{"compound": "hcp Re", "method": "PBEsol", "elastic stiffness constant C13 [GPa]": 243.8, "elastic stiffness constant C33 [GPa]": 713.2, "elastic stiffness constant C44 [GPa]": 171.1, "VRH Poisson's ratio": 0.301, "polycrystalline longitudinal sound velocity [km/s]": 5.520, "v_t (polycrystal) [km/s]": 2.947, "experiment": "C13 206 GPa (single crystal, 298 K, adiabatic), C33 682.7 GPa (single crystal, 298 K, adiabatic), C44 162.5 GPa (single crystal, 298 K), Poisson's ratio 0.26 (polycrystal, 298 K), longitudinal speed of sound 5.36 km/s (298 K), transverse speed of sound 2930 m/s (hcp)"}
{"compound": "CuRh", "space_group": "P4/mmm, no. 123", "method": "r2SCAN", "remark": "doubtful: it includes the strain energy of another functional's geometry", "mixing energy relative to Rh and Cu in the Fm-3m structure [meV atom⁻¹]": 146.7}
{"compound": "TlBiSe2", "space_group": "R-3m, no. 166", "method": "PET-OMAD-S (machine-learned potential)", "remark": "without LO-TO splitting", "highest optical phonon frequency at Γ [cm^-1]": 144}
{"compound": "Hf2TiCN2", "space_group": "P3m1, no. 156", "method": "PBEsol", "elastic stiffness constant C33 [GPa]": 474.7, "elastic stiffness constant C44 [GPa]": 201.5, "direction-averaged Drude plasma frequency [eV]": 6.174, "bare in-plane plasma frequency ω_p,ab [eV]": 6.507, "Drude plasma energy ħω_p along the c axis [eV]": 5.447, "product of resistivity and electron mean free path, averaged over directions [10⁻¹⁶ Ω m²]": 9.669}
{"compound": "CdHgS2", "space_group": "P-4m2, no. 115", "method": "PBEsol", "G_Hill [GPa]": 16.62, "E_Hill [GPa]": 45.71, "elastic stiffness constant C11 [GPa]": 89.68, "elastic stiffness constant C12 [GPa]": 38.88, "elastic stiffness constant C13 [GPa]": 54.80}
{"compound": "rutile-type RuO2", "system": "under uniaxial strain of -0.5% in the [001] direction", "method": "WC", "electronic density of states near the Fermi level (within about 0.2 eV) [states/eV per atom]": 0.572, "E_strain [meV atom⁻¹]": 0.369, "uniaxial stress (tension positive) [GPa]": -2.114}
{"compound": "AlB2-type TiB2", "space_group": "P6/mmm", "system": "+1% biaxial strain in the (0001) plane", "method": "WC", "electronic density of states near the Fermi level (within about 0.2 eV) [states/eV per atom]": 0.129}
{"compound": "ZrTiN2", "space_group": "P-6m2, no. 187", "system": "lattice fixed to that of ZrMoN2", "method": "MACE-MPA-0 (machine-learned potential)", "remark": "doubtful: it relaxed to a cell whose proportions differ from the given one's by over 8%; without LO-TO splitting", "highest optical phonon frequency at Γ [cm^-1]": 578}
{"compound": "ScGaN2", "space_group": "P3m1, no. 156", "system": "10 GPa", "method": "PBEsol", "volume per atom [Å³/atom]": 12.1}
{"compound": "TaAg3", "space_group": "Pm-3m, no. 221", "method": "EAM (force field)", "remark": "without LO-TO splitting", "highest optical phonon frequency at Γ [cm^-1]": 183}
{"compound": "MgZnSe2", "space_group": "P3m1, no. 156", "method": "SevenNet-l3i5 (machine-learned potential)", "G_Hill [GPa]": 17.06, "E_Hill [GPa]": 45.79, "elastic stiffness constant C11 [GPa]": 70.74, "elastic stiffness constant C12 [GPa]": 38.31, "elastic stiffness constant C13 [GPa]": 32.37, "elastic stiffness constant C33 [GPa]": 88.30}
{"compound": "KInSe2", "space_group": "I4/mcm, no. 140", "method": "HSE06@PBE", "calculated minimum direct band gap [eV]": 2.648, "experiment": "KInSe2 (C2/c): optical gap 2.71 eV (at an unstated temperature, from a Tauc plot of absorption, on a film)"}
{"compound": "IrCu2Al3", "space_group": "P4/mmm, no. 123", "method": "PBEsol", "B_0 [GPa]": 161}
{"compound": "Hf2VTiN4", "space_group": "I4/mmm, no. 139", "method": "PBEsol", "remark": "not the ground state", "mass density [g/cc]": 10.26, "average nearest-neighbor distance ⟨d_NN⟩ [Å]": 2.169, "unit-cell edge length a [Å]": 4.370, "c lattice constant [Å]": 8.679, "V-site bond length averaged over the 6 nearest neighbours [Å]": 2.181}
{"compound": "Pb2CdTe3", "space_group": "P-3m1, no. 164", "method": "r2SCAN", "remark": "doubtful: the gap is so narrow that the bands may be inverted", "harmonic average of the effective mass of holes over crystal directions [m_e]": 0.372}
{"compound": "zinc blende BeS", "space_group": "F-43m, no. 216", "system": "9 GPa", "method": "PBEsol", "volume per atom [Å³/atom]": 13.1}
{"compound": "WNbGeSi3", "space_group": "P4mm, no. 99", "method": "PET-OMat-S (machine-learned potential)", "volume per atom [Å³/atom]": 14.6}
{"compound": "2H-SnS2", "space_group": "P-3m1", "system": "at 6 GPa", "method": "PBE+D3(BJ)", "unit-cell edge length a [Å]": 3.604, "c lattice constant [Å]": 5.303, "mass density [g/cc]": 5.089, "average nearest-neighbor distance ⟨d_NN⟩ [Å]": 2.549, "distance from tin to the closest atom in its first coordination shell [Å]": 2.549, "longest Sn bond length in the first coordination shell [Å]": 2.549, "experiment": "SnS2 (CdI2 type, P-3m1) at ambient pressure: a = 3.62, c = 5.85 Å; SnS2 (berndtite, P-3m1) at ambient pressure: density 4.5 g/cm³ (synthetic)"}
{"compound": "zinc-blende CdTe", "space_group": "F-43m", "system": "-1% uniaxial strain along [111]", "method": "PBEsol", "remark": "doubtful", "mean κ_lat (T = 300 K) [W m⁻¹ K⁻¹]": 6.209, "direction-averaged lattice contribution to the thermal conductivity at 300 K with every element isotopically pure [W m⁻¹ K⁻¹]": 6.365, "experiment": "unstrained CdTe (F-43m): thermal conductivity 5.28 W/(m K) (295 K, photopyroelectric diffusivity and effusivity)"}
{"compound": "LiO3Br", "space_group": "R3m, no. 160", "method": "PBE", "lowest zone-centre optic mode frequency (negative when imaginary) [cm^-1]": -95.00}
{"compound": "VFe2In", "space_group": "Fm-3m, no. 225", "method": "PET-OMAD-S (machine-learned potential)", "polycrystalline longitudinal sound velocity [km/s]": 5.921, "v_t (polycrystal) [km/s]": 2.948, "Debye temperature from elastic constants [K]": 421.6}
{"compound": "B3 ZnO", "system": "6 GPa", "method": "PBEsol", "conduction-band effective mass [m_e]": 0.13, "experiment": "ZnO (wurtzite, P63mc) at ambient pressure: electron mass 0.24 m_e"}
{"compound": "beta-HGaO2", "space_group": "Pmn21", "method": "PBEsol", "B_0 [GPa]": 163}
{"compound": "Ta2VN3", "space_group": "P-6m2, no. 187", "method": "PET-MAD-S 1.6 (machine-learned potential)", "remark": "without LO-TO splitting", "highest optical phonon frequency at Γ [cm^-1]": 838}
{"compound": "TaVN2", "space_group": "P-6m2, no. 187", "method": "r2SCAN", "B_0 [GPa]": 345}
{"compound": "WVGeSi3", "space_group": "P4mm, no. 99", "method": "PET-OMat-S (machine-learned potential)", "B_0 [GPa]": 179}
{"compound": "Sc2GaN3", "space_group": "P-3m1", "method": "LDA", "harmonic average of the effective mass of holes over crystal directions [m_e]": 0.639}
{"compound": "ScAlAs2", "space_group": "P-4m2", "method": "PBEsol", "elastic stiffness constant C13 [GPa]": 54.68, "elastic stiffness constant C33 [GPa]": 99.09, "elastic stiffness constant C44 [GPa]": 2.61, "VRH Poisson's ratio": 0.440}
{"compound": "MoGeC2", "space_group": "R3m, no. 160", "method": "r2SCAN", "ΔH_f [eV/atom]": 0.54}
{"compound": "GaBP2", "space_group": "P-4m2, no. 115", "system": "ε_biax = -0.5% in the (001) plane", "method": "rSCAN", "E_strain [meV atom⁻¹]": 0.607, "average in-plane stress (tensile positive) [GPa]": -1.179}
{"compound": "SrCaFe4As4", "space_group": "Cmmm", "method": "PBEsol", "mass density [g/cc]": 6.563, "average nearest-neighbor distance ⟨d_NN⟩ [Å]": 2.461, "unit-cell edge length a [Å]": 5.591, "lattice parameter b [Å]": 10.53, "c lattice constant [Å]": 5.593, "mean bond length at the Sr site for 16-fold coordination [Å]": 3.231}
{"compound": "antifluorite Na2S", "space_group": "Fm-3m", "system": "-1.5% biaxial strain in the (110) plane", "method": "MACE-MPA-0 (machine-learned potential)", "volume per atom [Å³/atom]": 23.2, "experiment": "unstrained Na2S (Fm-3m): volume 23.39 Å³/atom (diffraction)"}